Computed values

| compound | symmetry | system | expt. | functional | V/N [Å³/atom] |
|---|---|---|---|---|---|
| wurtzite ZnS | P63mc | - | volume = 19.81 Å³/atom (diffraction) | Stillinger-Weber (force field) | 20 |
| MgZnO2 | P3m1, #156 | -2% biaxial strain in the (0001) plane | - | DFT-PBEsol | 12 |
| MgAu2SnSe3Te | Cm, #8 | - | - | DFT-r2SCAN | 28 |
| InAl4As2P3 | R3m, #160 | - | - | DFT-HSE06 | 22 |